Simulation summary

MACE-MPA-0 (machine-learned potential) run on Ta8Si3C [P422] finished: cell volume per atom = 15.5 Å³ per atom
DFT (PBEsol) run on SrNiSi [P4/nmm] finished: cell volume per atom = 22.5 Å³ per atom
hybrid DFT (HSE06) run on RuCu4Al5 [P4/m] finished: cell volume per atom = 13.1 Å³ per atom
MACE-MPA-0 (machine-learned potential) run on AuPt2Zn [I-4m2], -2% biaxial strain in the (001) plane finished: cell volume per atom = 15.6 Å³ per atom
WC run on SrGeN2 [I-42d] finished: cell volume per atom = 14.4 Å³ per atom
MACE-MPA-0 (machine-learned potential) run on Fe2AlB2 MAB phase finished: cell volume per atom = 8.6 Å³ per atom; vs experiment: volume = 9.28 Å³/atom (diffraction)
hybrid DFT (HSE06) run on Ga4NPAs2 [Amm2] finished: cell volume per atom = 19.1 Å³ per atom
DFT-LDA run on VBiTe [Pmn2_1] (remark: not the ground state) finished: cell volume per atom = 24.1 Å³ per atom
hybrid DFT (HSE06) run on NbMo [Amm2] finished: cell volume per atom = 16.4 Å³ per atom
DFT (r2SCAN) run on AuCuGa2O4 [P-6m2] finished: cell volume per atom = 11.5 Å³ per atom
hybrid DFT (HSE06) run on silver thioaluminate [P-4m2] finished: cell volume per atom = 21.3 Å³ per atom; vs experiment: AgAlS2 (P3m1): volume = 18.14 Å³/atom (diffraction)
OFR2 run on Ti2Ru3PtAl2 [P4/mmm] finished: cell volume per atom = 14.0 Å³ per atom